Calculated properties

InGa4As2Sb3 in R3m, -0.75% uniaxial strain along [0001] | r²SCAN | mean transverse strain 0.148 %
tetragonal MgCd3O4 (magnesium cadmium oxide) in No. 139 | r²SCAN | calculated band gap 0.44 eV
BaInSb in P3m1 | PET-MAD-S 1.6 (machine-learned potential) | bulk modulus 34 GPa
rhombohedral RbCsHCl in No. 160, (0001)-plane biaxial strain: -0.8% | HSE | volume 35.1 Å³ per atom
rhombohedral Lu-Ir-Ga compound Lu2Ir3Ga in No. 166 | GGA-PBEsol | elastic constant C33 313.3 GPa | elastic constant C44 52.68 GPa | Drude plasma energy (mean over directions) 4.177 eV | Drude plasma energy (in the basal plane) 3.382 eV | Drude plasma energy (along c) 5.427 eV | resistivity times mean free path, ρλ (mean over directions) 13.19 10⁻¹⁶ Ω m²
rhombohedral Ba2BiNbO6 (barium bismuth niobium oxide) in No. 148, (0001)-plane biaxial strain: -1% | r²SCAN+D3(BJ)-ATM | calculated smallest direct gap 2.413 eV [experiment: Ba2BiNbO6 (double perovskite, R-3): smallest direct gap = 3.24 eV (film, UV-vis transmission and reflection)]
cubic BaY2O4 (barium yttrium oxide) in No. 227 | r²SCAN | mean electronic relative permittivity 3.651 | long-wavelength refractive index (mean over directions) 1.911 | birefringence (extraordinary less ordinary index) 0.000
tetragonal ScCoSi (scandium cobalt silicide) in No. 129 | HISS | volume 14.9 Å³ per atom
orthorhombic Ta-W-Ti compound TaW2Ti in No. 44, at the lattice parameters of TaW2Mo | r²SCAN (remark: without LO-TO splitting) | highest zone-center phonon frequency 271 cm⁻¹
Na7TaO6 in R3 | HSE | calculated smallest direct gap 4.436 eV
tetragonal Hf-Al compound Hf2Al in No. 140 | GGA-PBEsol | density of states within about 0.4 eV of the Fermi level 1.084 states/eV per atom | highest zone-centre vibration of the computed cell 416.7 cm⁻¹
trigonal Sn3S2Se4 in No. 156, [0001] axis strained uniaxially by -0.5% | HSE06+D3(BJ) | calculated smallest direct gap 1.701 eV | energy relative to the unstrained cell 0.068 meV/atom | uniaxial stress, positive in tension -0.189 GPa